Calculated properties

PbPt (P6₃/mmc); PBE+D3; volume 22.2 Å³ per atom; vs experimental value: volume 21.49 Å³/atom (diffraction)
A15 triniobium tin (Pm-3n); r2SCAN; volume 18.6 Å³ per atom; vs experimental value: volume 18.64 Å³/atom (diffraction)